## orthorhombic FeAs2 (space group Pnnm), pressure: 8 GPa
PBEsol results
V/N: 14.1 Å³ per atom
measured: FeAs2 (Pnnm) at ambient pressure: volume = 15.24 Å³/atom (diffraction)

## tetragonal MgZnCuInS4 (space group I-4)
HSE06 results
theoretical band gap: 2.25 eV

## monoclinic MgZn3Hg2O6 (space group Pm)
r2SCAN+D3(BJ)-ATM results
V/N: 11.9 Å³ per atom

## Ir3Ga2B (space group Pmm2)
PET-OMat-S (machine-learned potential) results
lowest q = 0 optical phonon frequency ν_opt (minus sign if imaginary): 52.69 1/cm

## rhombohedral Cs4BeBi2 (space group R-3m)
r2SCAN results
enthalpy of formation: -0.44 eV/atom

## CdGeN2 (space group R3m), on the lattice of ZnGeN2
r2SCAN+D3(BJ) results
mean density of states in a window of roughly ±0.2 eV centred on E_F: 0.073 states/eV per atom

## CrW2 (space group C2/m), on the lattice of VW2
AM05 results
mean density of states in a window of roughly ±0.2 eV centred on E_F: 0.613 states/eV per atom

## β-AlGaO3
r2SCAN results
polycrystalline shear wave velocity: 4.442 km/s
elastic Debye temperature θ_D: 683.7 K